Calculations on ordered Si0.5Ge0.5 (P3m1, #156) with PBE yield a C33 of 169.7 GPa and a C44 of 46.55 GPa. With PBE0@PBE, we obtain for Sn4AsF4Cl (Cm) a calculated smallest direct gap of 1.713 eV. With PBE, we obtain for Sn3HfO8 (Cmmm, #65) a formation energy per atom of -2.10 eV per atom. Calculations on MgCdZnTe3 (P3m1) (-0.5% biaxial strain in the (0001) plane) with HSE06@PBE yield a calculated smallest direct gap of 1.695 eV. With SCAN, we obtain for potassium tetrafluorogallate (KGaF4) (I-4m2, #119) a cell volume per atom of 15.3 Å³ per atom. In the lab, KGaF4 (Pnma) shows a volume of 14.56 Å³/atom (diffraction). Calculations on BaSrNI (R3m, #160) with PBEsol (remark: doubtful) yield a harmonic average of the effective mass of holes over crystal directions of 8.297 m0. With MEAM (force field), we obtain for D022 VNi3 (under 4 GPa) a cell volume per atom of 11.8 Å³ per atom. Measurements on VNi3 (I4/mmm) at ambient pressure find a volume of 11.14 Å³/atom (diffraction). Calculations on ordered CuAl0.5Ga0.5S2 (I-4, #82) (ε_biax = -3% in the (001) plane, all other strains zero) with PBE yield a wavenumber of the lowest-lying optical phonon at the Brillouin zone centre (negative if imaginary) of 77.13 cm^-1, a mean high-frequency relative permittivity of 7.487 and a mean long-wavelength refractive index of 2.736.